Computed values

Calculations on wolframite-type MnO$_4$W (AFM, alternating (001) planes) with PBEsol yield a cell volume per atom of 11.1 Å³/atom. Experimentally, MnO4W (P2/c) has a volume of 11.58 Å³/atom (diffraction).
Calculations on intermetallic Mg$_5$Au (space group R32) with PW91 yield a cell volume per atom of 20.4 Å³/atom.
Calculations on SeTeZn$_2$ (space group P3m1) (-3.6% uniaxial deformation along [0001]) with r2SCAN yield a cell volume per atom of 25.1 Å³/atom.
Calculations on ScInN2 (space group P4/mmm) with PBE yield a cell volume per atom of 12.3 Å³/atom.
Calculations on intermetallic Mn$_3$Ir$_2$Al$_3$ (space group P-6m2) (-2% uniaxial deformation along [0001]) with PBE yield a cell volume per atom of 15.0 Å³/atom.
With r2SCAN, we obtain for O$_4$PSc (space group I-4) a cell volume per atom of 21.7 Å³/atom. Experiment gives O4PSc (I41/amd) a volume of 10.43 Å³/atom (diffraction).
With CHGNet 0.3.0 (machine-learned potential), we obtain for B2 CoZr a cell volume per atom of 16.3 Å³/atom. Experimentally, it has a volume of 16.09 Å³/atom (diffraction).
With optB86b-vdW+U, we obtain for tin copper oxide (SnCuO$_2$) (space group P4mm) a cell volume per atom of 15.5 Å³/atom.
With r2SCAN, we obtain for wurtzite MgTe (space group P63mc) (-1% biaxial strain in the (0001) plane) a cell volume per atom of 33.3 Å³/atom. In experiments on unstrained MgTe (P63mc), the volume is 32.42 Å³/atom (diffraction).
With PBEsol, we obtain for tungsten molybdenum nitride (WMoN$_2$) (space group P-6m2) a cell volume per atom of 9.9 Å³/atom.
With PBEsol, we obtain for BaO$_2$SSn (space group P4/mmm) (at 1.5 GPa) a cell volume per atom of 17.6 Å³/atom.
With GFN1-xTB (tight binding), we obtain for CoPtNi2Si4 (space group Pm) (-0.8% uniaxial strain along [100]) (remark: doubtful: it relaxed to a cell whose proportions differ from the given one's by over 8%) a cell volume per atom of 14.0 Å³/atom.
With PBE, we obtain for tungsten phosphide (WP) (space group P-6m2) a cell volume per atom of 14.7 Å³/atom. As measured, WP (Pnma) has a volume of 14.39 Å³/atom (diffraction).
Calculations on MgBe3O4 (space group P3m1) with r2SCAN yield a cell volume per atom of 8.1 Å³/atom.
With PBEsol, we obtain for intermetallic Co$_3$Pd (space group Imm2) (AFM, alternating (100) planes) a cell volume per atom of 11.6 Å³/atom.
With GFN1-xTB (tight binding), we obtain for Rh (space group Fm-3m) (at 9 GPa) a cell volume per atom of 13.7 Å³/atom. In the lab, Rh (Fm-3m) at ambient pressure shows a volume of 13.75 Å³/atom (diffraction).